First-principles data

Formula	Space group	Case	Functional	Remark	Highest Γ-point phonon frequency [cm-1]	experiment
Na2Li4AsSb	Pmm2	-	PET-MAD-S 1.6 (machine-learned potential)	without LO-TO splitting	432	-
platinum iridium silicide Pt5IrSi3	Amm2, orthorhombic	-	PET-OMat-S (machine-learned potential)	without LO-TO splitting	407	-
PbCd2ZnSe4	Pm	-2.4% biaxial strain in the (001) plane	PBEsol	without LO-TO splitting	216	-
ordered Zn0.75Cd0.25Se	Amm2, orthorhombic	-	SevenNet-l3i5 (machine-learned potential)	without LO-TO splitting	201	-
Ga2AlBP4	P-42m, tetragonal	-	PBEsol	without LO-TO splitting	590	-
wurtzite InP	P63mc	+1.5% uniaxial strain along [1-100], other dimensions held	Vashishta (force field)	without LO-TO splitting	351	unstrained InP (zincblende, F-43m): highest zone-centre phonon 308.2 cm⁻¹ (4.2 K, quoted from earlier work)
Cu-Au-Zn compound CuAu2Zn	I-4m2, tetragonal	-	MACE-MPA-0 (machine-learned potential)	without LO-TO splitting	146	-
C15 NbCr2	Fd-3m, cubic	+1% biaxial strain in the (001) plane	PBEsol	without LO-TO splitting	410	-